First-principles data

We ran SevenNet-l3i5 (machine-learned potential) on YSc2InN4 (I4/mmm) and found that its lowest zone-center optical phonon frequency (negative if imaginary) is 155.6 cm⁻¹.

When phenacite-type Ge₃N₄ (+1% (0001) biaxial strain) is calculated with PW91 (remark: doubtful), the hole effective mass (harmonic mean over directions) is 4.059 mₑ.

We ran MACE-MPA-0 (machine-learned potential) on trigonal NaLiS₂ (#156) (P3m1 ordering, 75% unlike pairs) and found that its E_f is -0.86 eV per atom.

We ran CHGNet 0.3.0 (machine-learned potential) on tetragonal InGa₂N₃ (#119) (+1% (001) biaxial strain) and found that its V/N is 13.0 Å³ per atom.

When CsCl-type TiCu is calculated with revTPSS, the magnetization M is 0.45 Bohr magnetons per atom.

We ran PBEsol on monoclinic Sc₃AlO₆ (#8) (at the lattice parameters of Ga₃AlO₆) (remark: doubtful) and found that its mean nearest-neighbour (NN) spacing is 1.848 Å and its average first-shell bond length around the Sc site is 1.997 Å.

We ran PET-MAD-S 1.6+D3(BJ) (machine-learned potential) on In4SeS3 (P3m1) and found that its bulk modulus K is 32 GPa.

When monoclinic HfTi₃O₈ (#8) (-1.5% (001) biaxial strain) is calculated with PET-OMAD-S (machine-learned potential), the V/N is 12.3 Å³ per atom.

We ran PBE on BaCoSnS4 (I-4) and found that its density is 3.749 g/cc, its mean nearest-neighbour (NN) spacing is 2.460 Å, its cell length a is 7.995 Å, its unit-cell edge length c is 6.142 Å and its average distance from the S site to its 2 nearest neighbors is 2.372 Å.

Measurements on SrPbO3 (Pnma) find a formation enthalpy of -949.4 kJ/mol (powder, 298.15 K, isoperibol solution calorimetry in 6M HCl). When SrPbO3 (Cmcm) is calculated with PBE, the E_f is -1.72 eV per atom.

When orthorhombic Sn₂SiGeO₈ (#65) is calculated with PBEsol (remark: without LO-TO splitting), the highest phonon wavenumber at q = 0 (without LO–TO splitting) is 801 cm⁻¹.

We ran PBEsol on LiLaTa2O6 (P4/mmm) and found that its density is 7.889 g/cc, its mean nearest-neighbour (NN) spacing is 2.149 Å, its cell length a is 3.996 Å, its unit-cell edge length c is 7.959 Å and its average distance from the Li site to its 12 nearest neighbors is 2.871 Å.

We ran LDA on SnCdS2 (P4/mmm) and found that its E_f is -0.56 eV per atom.

We ran TASK on hexagonal Ba₂H₃NO₆ (#189) (at the lattice parameters of Sr₂H₃NO₆) (remark: doubtful: the differences between the cells may be largely numerical noise or rounding) and found that its hole effective mass (harmonic mean over directions) is 1.198 mₑ.

We ran SCAN on Ag4BaN2 (I41/amd) (remark: doubtful: it includes the strain energy of another functional's geometry) and found that its E_f is 0.29 eV per atom.

We ran SevenNet-l3i5 (machine-learned potential) on tetragonal Ba₂TiPbO₆ (#123) and found that its shear modulus (VRH average) is 76.54 GPa, its E_Hill is 189.3 GPa, its c11 is 223.8 GPa, its c12 is 71.23 GPa, its c13 is 65.66 GPa and its c33 is 225.5 GPa.

When SrCaC2O6 (Pmc21) (+2.25% biaxial strain in the (001) plane) is calculated with r2SCAN, the average electron effective mass is 1.13 mₑ.

When tetragonal WMoN (#109) (+2% [110] uniaxial strain, lateral dimensions fixed) is calculated with PBEsol, the mean nearest-neighbour (NN) spacing is 2.090 Å, the minimum distance from N to its nearest neighbors is 2.089 Å and the longest N–X distance (X = first-shell neighbor) is 2.143 Å.

When trigonal VSiC₂ (#156) is calculated with PBEsol, the V/N is 10.9 Å³ per atom.

When hexagonal LaB₂ (#191) (-1.5% (11-20) biaxial strain) is calculated with PET-MAD-S 1.6 (machine-learned potential) (remark: without LO-TO splitting), the highest phonon wavenumber at q = 0 (without LO–TO splitting) is 573 cm⁻¹.

When monoclinic AuAgSn₃ (#5) is calculated with revPBE (remark: doubtful: it includes the strain energy of another functional's geometry), the E_f is -0.01 eV per atom.

When monoclinic Mo₃Fe₃AlGe (#6) is calculated with PBE, the average distance from the Al site to its 12 nearest neighbors is 2.711 Å.

Measurements on LiAlO2 (P41212) at ambient pressure find a volume of 10.43 Å³/atom (345 K, diffraction). When rhombohedral LiAlO₂ (#160) (P = 4.5 GPa) is calculated with SevenNet-0 (machine-learned potential), the V/N is 8.8 Å³ per atom.

When trigonal CoAg₃Cu₂Sn₆ (#164) is calculated with PBEsol, the V/N is 19.9 Å³ per atom.

When Ga4ScAlN6 (Cm) (-2.4% uniaxial strain along [001]) is calculated with r2SCAN, the average electron effective mass is 0.23 mₑ.

When orthorhombic InAl₃P₂As₂ (#25) (+3% (010) biaxial strain) is calculated with PBEsol, the V/N is 23.8 Å³ per atom.

We ran r2SCAN on trigonal Mg₂ZnO₃ (#156) (-1.6% (0001) biaxial strain) and found that its calculated Eg^dir is 2.543 eV.

When monoclinic Ge₄S₂SeTe (#6) (Pm ordering, 22% unlike pairs) is calculated with r2SCAN, the calculated energy gap is 0.68 eV.

Experiment gives NiPt (P4/mmm) a formation enthalpy of -19 kJ/mol (298 K, calorimetry). We ran PBE on rhombohedral NiPt (#166) and found that its E_f is -0.05 eV per atom.

When a sheet of GeS₂ (uniaxially strained in-plane by +3%, normal to a shortest lattice vector, remaining dimensions unchanged) is calculated with vdW-DF-cx, the electron affinity is 4.26 eV.

When CuPt-ordered In₂SbAs (#160) (-1.2% (0001) biaxial strain) is calculated with PBEsol (remark: doubtful), the density of states within about 0.2 eV of the Fermi energy is 0.034 states/eV per atom.

When hcp Li (under biaxial strain of +3.6% in the (11-20) plane, other dimensions fixed) is calculated with optB88-vdW (remark: without LO-TO splitting), the highest phonon wavenumber at q = 0 (without LO–TO splitting) is 282 cm⁻¹.